Simulation summary

- CdHgSe2 (P3m1), -0.75% uniaxial strain along [1-100]: PET-OMat-S (machine-learned potential) (remark: without LO-TO splitting) maximum zone-center phonon frequency (no LO-TO splitting) 169 cm⁻¹
- Cd3Y (Fm-3m), at 4 GPa: PET-OMat-S (machine-learned potential) volume 22 Å³ per atom [experiment: Cd3Y (Fm-3m) at ambient pressure: volume 25.45 Å³/atom (diffraction)]
- AsGaIn2Sb2 (Imm2): MACE-MPA-0 (machine-learned potential) heat of formation -0.2 eV atom⁻¹
- Sr2HfSnO6 (P4/mmm): MACE-MPA-0+D3(BJ) (machine-learned potential) volume 14 Å³ per atom
- kyanite (Al2SiO5) (P-1): DFT (PBE) heat of formation -2.9 eV atom⁻¹ [experiment: formation enthalpy -2590 kJ/mol (298.15 K, solution calorimetry and heat capacities)]
- MnPt6Si (P4/mmm): DFT (PBEsol) (remark: not the ground state) heat of formation -0.3 eV atom⁻¹
- Pb4SeTe5Zn2 (Pm), -0.8% biaxial strain in the (010) plane: PET-MAD-S 1.6 (machine-learned potential) strain energy per atom 0.741 meV per atom, average in-plane stress (tensile positive) -0.425 GPa
- Al6NbW (P4/mmm): r2SCAN meta-GGA volume 15 Å³ per atom